DFT results

In the lab, unstrained CrPbO4 (P21/c) shows a volume of 14.67 Å³/atom (diffraction). Calculations on CrPbO$_4$ [Cmmm, orthorhombic] (-1% isotropic strain within the (001) plane) with SevenNet-l3i5 (machine-learned potential) yield an average volume per atom of 12.0 Å3/atom.

With PBEsol, we obtain for HfZr$_2$MoC$_2$N$_2$ [Cm, monoclinic] an average volume per atom of 12.1 Å3/atom.

With PBEsol, we obtain for ordered Hf$_{0.5}$Ti$_{0.5}$O$_2$ [P2$_1$/m, monoclinic] an average volume per atom of 18.4 Å3/atom.

Calculations on ThPt$_2$Ge$_2$ [I4/mmm, tetragonal] with r2SCAN yield an average volume per atom of 19.2 Å3/atom.

With LDA, we obtain for ordered Ge$_{0.2}$Sn$_{0.8}$ [R$\bar{3}$m, rhombohedral] an average volume per atom of 31.9 Å3/atom.

Calculations on Ga3PAs2 [Cc] (+2.25% biaxial strain in the (010) plane) with r2SCAN yield an average volume per atom of 22.6 Å3/atom.

Calculations on NiCuAl6 [P-6m2] with EAM (force field) yield an average volume per atom of 16.7 Å3/atom.

Calculations on Ru4GeSi [P-6m2] (at 6 GPa) with PBE yield an average volume per atom of 13.6 Å3/atom.